Compound  Space group  measured  Functional  Remark  Result
SnS2  P42/nmc, no. 137  SnS2 (P-3m1): electronic permittivity 7.6 (in the basal plane), refractive index 2.16 (along c)  PBE+D3(BJ)  doubtful  mean electronic relative permittivity 6.941; long-wavelength refractive index (mean over directions) 2.635
Ca4As2Se  P-6m2, no. 187  -  DFT (PBEsol)  doubtful  mean electronic relative permittivity 7.219